Computed values

Sr3Zn (space group P4/mmm), +1% biaxial strain in the (001) plane / r2SCAN / average volume per atom: 42 A^3/atom
CdZn3S2Te2 (space group R3m) / SevenNet-0 (machine-learned potential) / average volume per atom: 26 A^3/atom
Ca2FeMoO6 (space group Fm-3m) / r2SCAN / average volume per atom: 12 A^3/atom; vs measured: Ca2FeMoO6 (P21/c): volume 11.52 Å³/atom (diffraction)
Rh5Ge (space group C2/m), at 3 GPa / PBEsol / average volume per atom: 13 A^3/atom
Cd7HgS7Se (space group R3m), +2% uniaxial strain along [0001] / PET-OMAD-S (machine-learned potential) / average volume per atom: 25 A^3/atom
tetragonal zircon BiVO4 (space group I4_1/amd) / PBEsol / average volume per atom: 14 A^3/atom; vs measured: volume 14.63 Å³/atom (diffraction)
SrAuO2 (space group C2/m) / r2SCAN / average volume per atom: 16 A^3/atom
Ag2Nb2SeS5 (space group Cm) / SevenNet-0 (machine-learned potential) / average volume per atom: 19 A^3/atom
In2B2Al3As7 (space group R3m), -2% biaxial strain in the (0001) plane / LDA / average volume per atom: 21 A^3/atom
anti-CdI2-type Ti2O / r2SCAN / average volume per atom: 12 A^3/atom
RhAl (space group P213) / r2SCAN / average volume per atom: 14 A^3/atom
Ag2Zn3Tl3 (space group R32) / OFR2 / average volume per atom: 20 A^3/atom
V2RhNi8 (space group C2/m) / PBEsol / average volume per atom: 11 A^3/atom
C4H20B4Cl2N2O6 (space group P-1), at 1 GPa / r2SCAN+rVV10 / average volume per atom: 9 A^3/atom
HgZn6S7 (space group R3m) / r2SCAN / average volume per atom: 20 A^3/atom
Hg3S2Se (space group P-4m2), P-4m2 order with 44% unlike pairs / PBEsol / average volume per atom: 27 A^3/atom
Sc4AgHg2In (space group R-3m) / SOGGA / average volume per atom: 21 A^3/atom
BeZn2SeTe2 (space group Imm2) / HSE06 / average volume per atom: 25 A^3/atom
Ti2Pt2Se5Te3 (space group Pm) / rev-vdW-DF2 / average volume per atom: 23 A^3/atom
SnGe5Pb2 (space group Pmm2) / rSCAN / average volume per atom: 29 A^3/atom
YNi2B2 (space group Fddd), -2% uniaxial strain along [001] / PBEsol / average volume per atom: 12 A^3/atom
InGa6As5Bi2 (space group Imm2), +1.5% biaxial strain in the (001) plane / r2SCAN / average volume per atom: 26 A^3/atom
TiVPtS6 (space group Cm), -2% biaxial strain in the (010) plane / BEEF-vdW / average volume per atom: 20 A^3/atom
Mg2Hg3Te5 (space group I-4m2) / WC / average volume per atom: 34 A^3/atom
MoCl3 (space group Pm-3m), at 1.5 GPa / PET-OMAD-S (machine-learned potential) / average volume per atom: 26 A^3/atom; vs measured: MoCl3 (C2/c) at ambient pressure: volume 22.32 Å³/atom (diffraction)
W3MoO12 (space group Pmm2), +1% biaxial strain in the (010) plane / SevenNet-l3i5 (machine-learned potential) / average volume per atom: 15 A^3/atom
NbZr3SnO10 (space group R3m) / PBEsol / average volume per atom: 11 A^3/atom
ZrIrNiSn (space group R3m), +1.2% uniaxial strain along [11-20] / PET-MAD-S 1.6 (machine-learned potential) / average volume per atom: 17 A^3/atom
Zr5VC6 (space group C2/m), -1.5% biaxial strain in the (001) plane / r2SCAN / average volume per atom: 12 A^3/atom
Ag3TiF7 (space group Cm) / SevenNet-0 (machine-learned potential) / average volume per atom: 16 A^3/atom
HfTi2Si3 (space group P-1) / r2SCAN / average volume per atom: 16 A^3/atom
Cu6SnMoS8 (space group F-43m) / r2SCAN / average volume per atom: 20 A^3/atom